Simulation summary

PBEsol gives YAgGa (space group C2/m) a theoretical band gap of 0.0 eV.
PET-MAD-S 1.6 (machine-learned potential) gives Au₈Zn₂Mg (space group C2/m) an energy of formation of -0.2 eV per atom.
r2SCAN+D3(BJ) predicts that C₁₈H₁₆O₄S₂ (space group P2₁/c) (remark: doubtful) has a mean electron mass of 8.13 electron masses.
SG4 predicts that ZnTe (space group F-43m) has a mean electron mass of 0.09 electron masses. Experiment gives it an electron mass of 0.13 m_e.
r²SCAN predicts that Al2PSb (space group I-42d) (-2.4% uniaxial strain along [100]) has a volume of 24 Å³ per atom.
r2SCAN+D3(BJ) gives C₁₀H₈BrN₃O₂ (space group P2₁/m) (+2% isotropic strain within the (001) plane) a lattice constant a of 7.060 Å, a lattice constant b of 6.868 Å, a lattice constant c of 11.28 Å, a density of 1.783 g/cm³, a mean distance to the nearest neighbour of 1.202 Å and a shortest distance from N to its first shell of neighbours of 1.235 Å.
PBEsol gives K₂AuLiTe₂ (space group C2/m) a density of 4.114 g/cm³, a mean distance to the nearest neighbour of 2.904 Å, a lattice constant a of 16.43 Å, a lattice constant b of 5.071 Å, a lattice constant c of 5.219 Å and a β of the conventional cell of 93.80 °.
HSE06+D3 gives elemental chlorine (space group Pbca) (at a pressure of 2 GPa) a lattice constant a of 7.019 Å, a lattice constant b of 7.022 Å, a lattice constant c of 8.323 Å, a density of 2.296 g/cm³, a mean distance to the nearest neighbour of 1.967 Å and a shortest distance from Cl to its first shell of neighbours of 1.967 Å. As measured, Cl2 (orthorhombic, Cmce) at ambient pressure has a density of 2030 kg/m³, or 2.03 g/cm³.